Simulation summary

HSE06+D3 predicts that Fe2SiO4 in Pnma (remark: D3 may have made this false) has a bulk modulus B of 146 GPa. When it is measured, the bulk modulus is 137.9 GPa (olivine, single crystal, 298 K, adiabatic, Hill average of single-crystal constants, resonance).

PBE0 gives Zn2In2S5 in R3m a computed VBM–CBM gap of 1.42 eV. In experiments on it, the band gap is 2.62 eV (IIIa, 300 K, direct, E perpendicular to c, reflection).

r2SCAN predicts that trirutile cobalt(II) tantalate has an energy of cohesion of 6.88 eV per atom.

r2SCANh predicts that tetragonal holmium vanadate (HoVO₄) in I4₁/amd (remark: 4f levels left out) has a computed VBM–CBM gap of 4.25 eV. In experiments on it, the band gap is 3.79 eV (optical absorption).

r2SCANh predicts that alpha-nickel monosulfide in P6₃/mmc (remark: in its own antiferromagnetic order) has a net magnetization of 0.00 μ_B/atom.

revPBE+D3 predicts that tetragonal terbium orthophosphate (TbPO₄) in I4₁/amd has a high-frequency dielectric constant ε∞ of 3.30.

r2SCAN0 predicts that NaCl-type samarium monosulphide (4f electrons in the valence) has a net magnetization of 3.00 μ_B/atom.

LAK predicts that double perovskite Ba2MgWO6 in Fm-3m has a computed smallest direct gap of 3.51 eV.

optB86b-vdW predicts that CoF2 in P42/mnm has an isotropic shear modulus of 30.8 GPa, an aggregate Young's modulus of 84.6 GPa, an isotropic Poisson ratio ν of 0.373, a C11 of 122 GPa, a C12 of 108 GPa and a C13 of 90.4 GPa. As measured, it has a shear modulus of 39.2 GPa (single crystal, Voigt-Reuss-Hill average of measured single-crystal constants) and a Poisson's ratio of 0.347 (rutile, 298 K, Hill average from single-crystal elastic constants, ultrasonic pulse).

r2SCAN+U predicts that trigonal barium nickel tantalate (Ba₃NiTa₂O₉) in P3̄m1 has an atomic volume of 13.6 Å^3/atom. Experiment gives it a volume of 13.53 Å³/atom (diffraction).

PBE+U gives cubic GaV₄Se₈ a net magnetization of 0.54 μ_B/atom. In experiments on GaV4Se8 (rhombohedral distorted lacunar spinel, R3m), the saturation moment per atom is 0.06538 μB (1.8 K, SQUID magnetometry).

PBEsol predicts that portlandite hydrated lime has an atomic volume of 10.5 Å^3/atom. Experiment gives it a volume of 11.04 Å³/atom (diffraction).

optB88-vdW gives rhombohedral gadolinium ferroborate (GdFe₃(BO₃)₄) in R32 a spin moment at the Gd site of 6.82 μB and a spin moment at the Fe site of 3.77 μB.

vdW-DF2 predicts that EuVO4 in I41/amd has an atomic volume of 15.1 Å^3/atom.

r2SCAN predicts that Bi3(TeO6)(BO3) in P63 has a computed VBM–CBM gap of 3.32 eV.

r2SCAN+D4 predicts that tetragonal BaMn₂Sb₂ in I4/mmm has an atomic volume of 27.7 Å^3/atom.

r2SCAN+D3 gives cubic GdIn₃ in Pm3̄m (remark: in its own antiferromagnetic order) a net magnetization of 0.00 μ_B/atom.

SCAN gives L12 Mn₃Ir a net magnetization of 0.92 μ_B/atom.

PBE gives lacunar spinel AlV₄S₈ in F4̄3m a spin moment at the V site of 1.06 μB.

revPBE+D3 gives tetragonal spinel lithium zinc niobate an E_form of -2.17 eV per atom.

PBE predicts that cubic praseodymium hexaboride (PrB₆) in Pm3̄m has a unit-cell edge length a of 4.146 Å. Experimentally, it has a = 4.13 Å (cubic, X-ray diffraction).

PBE+D3 predicts that CaCu5-type lanthanum pentanickel has a C33 of 286 GPa, a C44 of 69.5 GPa and a C66 of 54.2 GPa. Measurements on it find a C33 of 230 GPa (hexagonal) and a C44 of 59.9 GPa (hexagonal).

LDA predicts that cubic GdAl₂ in Fd3̄m has a net magnetization of 2.45 μ_B/atom. Experiment gives GdAl2 (Fd-3m) a saturation moment per atom of 2.277 μB (pendulum magnetometer).

PBE0 predicts that C16 Zr2Ni in I4/mcm has a net magnetization of 0.00 μ_B/atom.

HSEsol predicts that L21 Ru₂VGe (remark: in its own antiferromagnetic order) has a net magnetization of 0.00 μ_B/atom.

AM05 predicts that orthorhombic Pb₃Bi₂S₆ in Cmcm has a computed VBM–CBM gap of 0.65 eV.

revTPSS gives alpha-cesium lead trichloride a C33 of 52.1 GPa, a C44 of 4.9 GPa and a C66 of 4.9 GPa. As measured, it has a C44 of 5.04 GPa (by ultrasound).

RPBE predicts that α-lithia has a C33 of 190 GPa, a C44 of 49.2 GPa and a C66 of 49.2 GPa. Measurements on it find a C44 of 59 GPa (300 K, inelastic neutron scattering).

PBE+D3 gives α-lithium ferrophosphate (remark: D3 may have made this false) a high-frequency dielectric constant ε∞ of 3.82.

r2SCANh predicts that rocksalt europium(II) telluride in Fm3̄m has a νTO(Γ) of 105 1/cm. In experiments on EuTe (Fm-3m), the zone-centre TO phonon is 111.7 cm⁻¹ (2 K, IR measurements).

LDA predicts that monoclinic ZnB₁₂O₁₄(OH)₁₀ in P2₁/c (remark: it relaxed far from the starting structure) has an E_form of -2.25 eV per atom.

PBE0 gives orthorhombic molybdenum(II) iodide (MoI₂) in Cmce (remark: it relaxed far from the starting structure) a net magnetization of 0.00 μ_B/atom.